Simulation summary

With PW91, we obtain for a two-dimensional crystal of Sn2SiGeSe8 an ionization energy of 5.8 eV.
With GGA-PBEsol, we obtain for AuCu3-type ThSn3 [Pm-3m, #221] (under biaxial strain of -2% in the (001) plane) (remark: doubtful) an energy relative to the unstrained cell of 4.381 meV/atom.
Calculations on CsInO2 [P63/mmc, #194] (under an applied pressure of 4 GPa) with DFT-LDA yield a mean electron mass of 0.30 m_e.
With PBE+SOC, we obtain for TaW3 [Ama2, #40] a volume of 17 Å³/atom.
With HSE06@PBE, we obtain for Zr3Si3N8 [P-6, #174] a calculated band gap of 3.3 eV.
With mBJ, we obtain for Sn3SiO8 [C2/m, #12] a hole mass (harmonic mean over directions) of 1.948 m_e.
Calculations on GaAl2B2N5 [Cm, #8] (ε_[001] = +2%, uniaxial) with GGA-PBEsol yield a volume of 9 Å³/atom.
With r²SCAN, we obtain for C15 TiCo2 (remark: doubtful) a net moment of 0.7 μB/atom.
With GGA-PBEsol, we obtain for Mn3Fe3Sn2 [P-6m2, #187] a volume of 13 Å³/atom.
With GGA-PBE, we obtain for Ge2Bi2Te5 [Cm, #8] (under biaxial strain of +2% in the (100) plane) a lattice constant a of 13.97 Å, a lattice constant b of 6.338 Å, a lattice constant c of 9.954 Å, a density of 6.368 g/cm³, a mean distance to the nearest neighbour of 2.877 Å and a shortest distance from Te to its first shell of neighbours of 2.741 Å. In experiments on unstrained Ge2Bi2Te5 (trigonal, P-3m1), the density is 7.28 g/cm³ (87 K, calculated from lattice parameters).
With DFT-LDA, we obtain for Ag12Sn3Sb [Pmm2, #25] a density of states within about 0.4 eV of the Fermi level of 0.249 states/eV per atom.
Calculations on NbP [P-6m2, #187] with r²SCAN yield an energy of formation of -1.1 eV/atom.
Calculations on HfZrO4 [Cmmm, #65] (under an applied pressure of 8 GPa) with HSE06@PBE yield a calculated smallest direct gap of 5.774 eV.
Calculations on SiGe [P21/m, #11] with GGA-PBE yield a hole mass (harmonic mean over directions) of 0.131 m_e.
Calculations on K4HgCS [R3m, #160] (under biaxial strain of -2% in the (0001) plane) with GGA-PBEsol yield an energy relative to the unstrained cell of 4.569 meV/atom and a mean in-plane stress, positive in tension of -0.939 GPa.
With PBE+D4, we obtain for NaLi2H3 [P-3m1, #164] (ε_[11-20] = +1%, uniaxial) a mean electronic relative permittivity of 3.708.
With DFT-LDA, we obtain for Cu2AlGaO4 [P-3m1, #164] a bulk modulus of 185 GPa.
With GGA-PBE, we obtain for GeTi [Pm-3m, #221] a calculated band gap of 0.0 eV.
With GGA-PBE, we obtain for Li3Cu3PAs [P3m1, #156] a density of states within about 0.2 eV of the Fermi level of 0.052 states/eV per atom.
Calculations on TiVC2 [R-3m] (+1% biaxial strain in the (11-20) plane) with r²SCAN yield a volume of 10 Å³/atom.
With GGA-PBE, we obtain for ZrHf3Si8 [Amm2, #38] an energy of formation of -0.6 eV/atom.
Calculations on FeCo2Ni [P4/mmm, #123] with GGA-PBE yield a net moment of 1.6 μB/atom.
With MACE-MPA-0 (machine-learned potential), we obtain for Sc2GaAlN4 [P3m1, #156] a volume of 13 Å³/atom.
Calculations on LiGaBr4 [Cmmm, #65] (in the unit cell of LiAlBr4) with PBE+D3(BJ) yield a hole mass (harmonic mean over directions) of 1.052 m_e.
With PET-MAD-S 1.6 (machine-learned potential), we obtain for B2 RuTi [Pm-3m] a shear modulus (Hill average) of 102.9 GPa, a Young's modulus (Hill average) of 256.1 GPa, an elastic constant C11 of 390.6 GPa, an elastic constant C12 of 55.44 GPa, an elastic constant C44 of 73.41 GPa and a Poisson's ratio (Hill average) of 0.245.
Calculations on CuBiS2 [Amm2, #38] with vdW-DF-C09 yield a volume of 20 Å³/atom. Experiment gives CuBiS2 (Pnma) a volume of 21.81 Å³/atom (diffraction).
With GGA-PBEsol, we obtain for Co4InBi [P-6m2, #187] a net moment of 0.6 μB/atom.
With PET-OMat-S (machine-learned potential), we obtain for MgZn3S4 [P3m1, #156] (under biaxial strain of -0.75% in the (0001) plane) a volume of 21 Å³/atom.
Calculations on Ag8S [Immm, #71] (initial space group: Immm) with DFT-LDA yield an energy of formation of 0.2 eV/atom.
With vdW-DF, we obtain for GaAl2P2N [Imm2] an energy of formation of -0.7 eV/atom.
With PBE+D3(BJ), we obtain for NbSSe [R3m, #160] a volume of 20 Å³/atom.
With GGA-PBEsol, we obtain for MnNiSe2 [R-3m, #166] (remark: doubtful) a density of 6.877 g/cm³, a mean distance to the nearest neighbour of 2.516 Å, a lattice constant a of 3.597 Å, a lattice constant c of 17.55 Å and a mean distance from the Se site to its 6 nearest neighbours of 2.541 Å.